Simulation summary

## tungsten trisulfide (WS3) (Im-3)
HSE06 results
formation energy from the elements: -0.2 eV/atom

## W-Mo-Rh compound WMoRh2 (I4/mmm)
RPA@r2SCAN results
formation energy from the elements: -0.2 eV/atom

## Ba2Sr2Cd4Si3Ge (I4mm)
r2SCAN+SOC results
formation energy from the elements: -0.4 eV/atom

## Mn-Ni compound Mn3Ni (Pm-3m)
r2SCAN results
remark: doubtful: a missing or small moment may come from starting with too little spin, or none
formation energy from the elements: 0.4 eV/atom

## Cr-W-Mo-Pt compound CrWMo2Pt8 (I4/mmm)
r2SCAN results
formation energy from the elements: -0.3 eV/atom

## corundum-type titanium(III) oxide
LDA results
formation energy from the elements: -3.3 eV/atom
experiment: formation enthalpy -1521 kJ/mol, or -3.153 eV/atom (298 K, Kubaschewski thermochemical tables)

## CsSnSb (R3m)
r2SCAN results
formation energy from the elements: -0.4 eV/atom

## CdGa4Bi4Te (cadmium gallium bismuth telluride) (R3m)
MACE-MPA-0 (machine-learned potential) results
formation energy from the elements: -0.1 eV/atom

## CaScCu2Ge2 (P-3m1)
HSE06 results
formation energy from the elements: -0.6 eV/atom

## LuCoSi (lutetium cobalt silicide) (P4/nmm)
LDA results
remark: doubtful: it includes the strain energy of another functional's geometry
formation energy from the elements: -0.8 eV/atom

## TiCu2Si (titanium copper silicide) (P4/mmm)
r2SCAN+rVV10 results
formation energy from the elements: -0.3 eV/atom

## lithium zirconate (Li2ZrO3) (Cmmm)
WC results
formation energy from the elements: -2.9 eV/atom
experiment: Li2ZrO3 (C2/c): formation enthalpy -1762.3 kJ/mol (298 K)

## Zr-Ti-Ni compound ZrTiNi6 (Cmmm)
r2SCAN results
formation energy from the elements: -0.4 eV/atom

## BaY2Se3 (barium yttrium selenide) (P-3m1)
HSE06 results
formation energy from the elements: -2.1 eV/atom

## Al-La compound Al4La (I4/mmm)
PET-MAD-S 1.6 (machine-learned potential) results
formation energy from the elements: -0.2 eV/atom
experiment: Al4La (phase not stated): formation enthalpy -42.2 kcal/mol (298 K)

## ZrSc3Fe2Pd2 (I4mm)
OFR2 results
formation energy from the elements: -0.5 eV/atom

## As2GaN3 (P3m1)
PBEsol results
formation energy from the elements: 0.4 eV/atom

## Y-Sc-In compound YSc3In4 (I4/mmm)
PBEsol results
formation energy from the elements: -0.5 eV/atom

## CsMgBiBr6 (cesium magnesium bismuth bromide) (P312)
SevenNet-0 (machine-learned potential) results
formation energy from the elements: -1.4 eV/atom

## ZrTiGe2O8 (C222)
PBEsol results
formation energy from the elements: -2.4 eV/atom

## Ga3AlAs3Sb (R3m)
HSE06 results
formation energy from the elements: -0.4 eV/atom

## Na2HOCl (P21/m)
PBEsol results
formation energy from the elements: -1.6 eV/atom

## HgCd3Se4 (mercury cadmium selenide) (P-43m)
PBEsol results
formation energy from the elements: -0.5 eV/atom

## FeCo2PtN (iron cobalt platinum nitride) (P4/mmm)
r2SCAN results
formation energy from the elements: -0.2 eV/atom

## Ti2GeSi (Pmma)
LDA results
formation energy from the elements: -0.4 eV/atom

## Ga7As3Sb4 (R3m)
r2SCAN results
formation energy from the elements: -0.3 eV/atom

## Mg2Zn2SSe3 (P3m1)
PBEsol results
formation energy from the elements: -0.9 eV/atom

## Mo4C3 (molybdenum carbide) (Cmmm)
r2SCAN results
formation energy from the elements: -0.1 eV/atom

## Cd2Zn3S4Se (R3m)
r2SCAN results
formation energy from the elements: -0.9 eV/atom

## InGa2As3 (indium gallium arsenide) (P63mc)
PBEsol results
formation energy from the elements: -0.2 eV/atom

## ZnMoN2 (zinc molybdenum nitride) (P63mc)
PBEsol results
formation energy from the elements: -0.4 eV/atom

## Ta-Ag-Pt compound Ta2AgPt5 (P4/mmm)
r2SCAN results
formation energy from the elements: -0.6 eV/atom